crystal, space group, system, theory, remark, result, lab value
ordered Al0.5Ga0.5N, P3m1, +1.2% uniaxial strain along [0001], DFT-PBEsol, -, electron effective mass 0.23 electron masses, -
Au2Pb intermetallic, Fd-3m, -1.5% biaxial strain in the (001) plane, EAM (force field), -, "energy relative to the unstrained cell 2.834 meV/atom; mean in-plane stress, positive in tension -1.459 GPa", -
LaBi2O4Cl, P4/mmm, -0.5% biaxial strain in the (001) plane, DFT-HSE06, -, computed smallest direct gap 2.779 eV; hole mass (harmonic mean over directions) 0.921 m_e; median energy of the optical transitions 7.512 eV, "unstrained LaBi2O4Cl (P21/c): band gap = 2.79 eV (powder, optical absorption edge)"
Co3Fe2Pt intermetallic, P3m1, -, DFT-PBEsol, -, transverse speed of sound in a polycrystal 2.347 km/s; elastic Debye temperature 346.4 K, -
Au2CdTe2, P21/m, on the lattice of In2CdTe2, DFT-PBEsol, -, density of states within about 0.2 eV of the Fermi level 0.659 states/eV per atom, -
iron cobalt boride FeCo2B, Pnma, +2.4% biaxial strain in the (010) plane, DFT-PBEsol, -, "density of states within about 0.4 eV of the Fermi level 0.932 states/eV per atom; spin polarisation near the Fermi level -49.31 %; largest spin moment on one atom 2.378 μB; energy relative to the unstrained cell 9.007 meV/atom; mean in-plane stress, positive in tension 6.628 GPa", -
Ti3Ta7 intermetallic, C2/m, -, DFT-PBEsol, -, volume 17.2 Å³ per atom, -
copper uranium oxide Cu4UO5, I4/m, -, DFT-PBEsol, -, formation energy -1.23 eV per atom, -
HfZrAg intermetallic, P4/mmm, -, RPA@r²SCAN, -, formation energy -0.10 eV per atom, -
Na2TeF6, P-31m, P-31m order with 33% unlike pairs, SOGGA, -, median energy of the optical transitions 5.227 eV, -
Ta4C3P, R-3m, -, PET-OMat-S (machine-learned potential), -, shear modulus (Hill average) 123.5 GPa; Young's modulus (Hill average) 319.1 GPa; elastic constant C11 427.7 GPa; elastic constant C12 135.6 GPa; elastic constant C13 188.9 GPa; elastic constant C33 421.7 GPa, -
Li4In2Al2Se3S5, P1, -0.5% biaxial strain in the (100) plane, DFT-PBEsol, -, "energy relative to the unstrained cell 0.343 meV/atom; mean in-plane stress, positive in tension -0.414 GPa", -
2H-niobium disulfide, -, -, DFT-r2SCAN, -, density of states within about 0.2 eV of the Fermi level 0.887 states/eV per atom, -
Mg2Cd3ZnO6, P2/m, -1.5% uniaxial strain along [010], DFT-PBEsol, doubtful: the gap is so narrow that the bands may be inverted, hole mass (harmonic mean over directions) 0.764 m_e, -
Fe3Co3Pt2 intermetallic, P4mm, -, EAM (force field), doubtful: it relaxed to a cell whose proportions differ from the given one's by over 8%, volume 11.9 Å³ per atom, -
vanadium titanium niobium sulfide VTiNbS6, R3, -, r²SCAN+D3(BJ), -, magnetic moment 0.20 μB per atom, -